DFT results

* Sr2RhAs (P21/m): DFT-HSE06 calculated smallest valence-to-conduction band separation at the same k-point 0.34 eV, calculated band-gap energy (incl. SOC) 0.19 eV, calculated direct band gap with SOC 0.32 eV
* ordered CsMgSb0.5As0.5 (P4mm, No. 99): DFT-HSE06 calculated smallest valence-to-conduction band separation at the same k-point 1.61 eV, calculated band-gap energy (incl. SOC) 1.35 eV, calculated direct band gap with SOC 1.44 eV
* NaYW2O8 (I-4, No. 82): DFT-HSE06 calculated smallest valence-to-conduction band separation at the same k-point 5.47 eV, calculated band-gap energy (incl. SOC) 5.38 eV, calculated direct band gap with SOC 5.43 eV
* C15H11Cl2NO2 (P-1, No. 2): DFT-HSE06 calculated smallest valence-to-conduction band separation at the same k-point 3.40 eV, calculated band-gap energy (incl. SOC) 3.17 eV
* Sr3Fe2TeO9 (P-3m1, No. 164): r²SCAN+U calculated smallest valence-to-conduction band separation at the same k-point 3.04 eV, calculated band-gap energy (incl. SOC) 3.04 eV
* KAuCl2 (R-3m): DFT-HSE06 calculated smallest valence-to-conduction band separation at the same k-point 4.77 eV, calculated band-gap energy (incl. SOC) 3.98 eV, calculated direct band gap with SOC 4.54 eV
* TlCeMo2O8 (P-3m1): DFT-HSE06 calculated smallest valence-to-conduction band separation at the same k-point 2.98 eV
* cesium acetylide (P-62m, No. 189): DFT-HSE06 calculated smallest valence-to-conduction band separation at the same k-point 4.17 eV, calculated band-gap energy (incl. SOC) 4.11 eV
* FrNH2 (P21/m): DFT-HSE06 calculated smallest valence-to-conduction band separation at the same k-point 2.67 eV, calculated band-gap energy (incl. SOC) 2.65 eV, calculated direct band gap with SOC 2.65 eV
* Cs5Am2S4ICl8 (Immm): DFT-HSE06 calculated smallest valence-to-conduction band separation at the same k-point 0.89 eV
* C13SbN2H11Br2 (Cm, No. 8): r²SCAN+rVV10 calculated smallest valence-to-conduction band separation at the same k-point 2.29 eV, calculated band-gap energy (incl. SOC) 2.17 eV
* C22H12N4 (P-1, No. 2): DFT-HSE06 calculated smallest valence-to-conduction band separation at the same k-point 1.11 eV, calculated band-gap energy (incl. SOC) 1.09 eV
* Rb4TlCl5 (I4/m, No. 87): DFT-HSE06 calculated smallest valence-to-conduction band separation at the same k-point 5.10 eV, calculated band-gap energy (incl. SOC) 4.62 eV, calculated direct band gap with SOC 4.62 eV
* sodium bismuth sulfide (R-3m, No. 166): DFT-r2SCAN calculated smallest valence-to-conduction band separation at the same k-point 1.95 eV, calculated band-gap energy (incl. SOC) 1.21 eV [experiment: NaBiS2 (alloy, Fm-3m): band gap = 1.4 eV (nanostructure, optical absorption)]
* Co2TaSe3 (P2_1/m, No. 11): DFT-HSE06 calculated smallest valence-to-conduction band separation at the same k-point 0.12 eV
* SnBr4·5H2O (C2/c, No. 15): DFT-HSE06 calculated smallest valence-to-conduction band separation at the same k-point 3.56 eV, calculated band-gap energy (incl. SOC) 3.49 eV, calculated direct band gap with SOC 3.49 eV
* LaPmO2Cl2 (P4mm, No. 99): DFT-HSE06 (remark: 4f levels left out) calculated smallest valence-to-conduction band separation at the same k-point 5.84 eV
* Rb2Y2SnO6 (C2/m): DFT-HSE06 calculated smallest valence-to-conduction band separation at the same k-point 4.92 eV, calculated band-gap energy (incl. SOC) 4.73 eV, calculated direct band gap with SOC 4.92 eV
* C12H17NOZn (P-1, No. 2): DFT-HSE06 calculated smallest valence-to-conduction band separation at the same k-point 2.92 eV, calculated band-gap energy (incl. SOC) 2.86 eV
* GeSiO4 (I-4): DFT-HSE06 calculated smallest valence-to-conduction band separation at the same k-point 6.88 eV, calculated band-gap energy (incl. SOC) 6.79 eV
* La3Hf2O4N3 (Imm2, No. 44): DFT-HSE06 calculated smallest valence-to-conduction band separation at the same k-point 2.88 eV, calculated band-gap energy (incl. SOC) 2.86 eV, calculated direct band gap with SOC 2.86 eV
* MgCr3(SO4)3(SeO4)3 (P1): DFT-HSE06 calculated smallest valence-to-conduction band separation at the same k-point 1.50 eV
* GaSbF6 (C2/m, No. 12): DFT-HSE06 calculated smallest valence-to-conduction band separation at the same k-point 5.53 eV, calculated band-gap energy (incl. SOC) 4.94 eV, calculated direct band gap with SOC 5.46 eV
* TTCP (P2_1, No. 4): DFT-HSE06 calculated smallest valence-to-conduction band separation at the same k-point 6.19 eV, calculated band-gap energy (incl. SOC) 6.19 eV